First-principles data

TaV2Mn (Immm, No. 71) by r²SCAN (remark: without LO-TO splitting) → top zone-centre optical mode 298 1/cm
Ga4AlP2As3 (R3m), +3% biaxial strain in the (0001) plane by r²SCAN (remark: without LO-TO splitting) → top zone-centre optical mode 398 1/cm
Au2AgZn (Cmmm, No. 65) by HSE (remark: without LO-TO splitting) → top zone-centre optical mode 177 1/cm
NbMo2 (Cmmm, No. 65) by GGA-PBEsol (remark: without LO-TO splitting) → top zone-centre optical mode 267 1/cm
ordered CdSe0.5Te0.5 (P3m1, No. 156) by r²SCAN (remark: without LO-TO splitting) → top zone-centre optical mode 187 1/cm
YFe2SiP (I4mm) by GGA-PBEsol (remark: without LO-TO splitting) → top zone-centre optical mode 434 1/cm
BeSO4 (I-4, No. 82), at a pressure of 4.5 GPa by GGA-PBEsol (remark: without LO-TO splitting) → top zone-centre optical mode 1124 1/cm
ordered GaAs0.75Sb0.25 (P3m1, No. 156) by r²SCAN (remark: without LO-TO splitting) → top zone-centre optical mode 263 1/cm
zircon-type HfSiO4, +2% equibiaxial strain in (001) by r²SCAN (remark: without LO-TO splitting) → top zone-centre optical mode 1002 1/cm; vs observed: unstrained HfSiO4 (I41/amd): highest zone-centre phonon = 1022 cm⁻¹ (powder, Raman spectroscopy)
PdGe (P213, No. 198), at a pressure of 10 GPa by r²SCAN (remark: without LO-TO splitting) → top zone-centre optical mode 202 1/cm
Hf2WPd (P4/mmm, No. 123), +1.5% axial strain in the [110] direction by r²SCAN (remark: without LO-TO splitting) → top zone-centre optical mode 168 1/cm
TaTe4 (P4/mcc), +2.25% shear strain between [110] and [001] by PET-OMat-S (machine-learned potential) (remark: without LO-TO splitting) → top zone-centre optical mode 177 1/cm
Ga2AlP2As (Cm, No. 8) by PET-OMAD-S (machine-learned potential) (remark: without LO-TO splitting) → top zone-centre optical mode 425 1/cm
ZrAl2 (P6/mmm), -3% uniaxial strain along [1-100] by vdW-DF3-opt2 (remark: without LO-TO splitting) → top zone-centre optical mode 435 1/cm
CsCl-type YAl by GGA-PBEsol (remark: without LO-TO splitting) → top zone-centre optical mode 237 1/cm
CsLuO2 (P63/mmc, No. 194) by HSE (remark: without LO-TO splitting) → top zone-centre optical mode 485 1/cm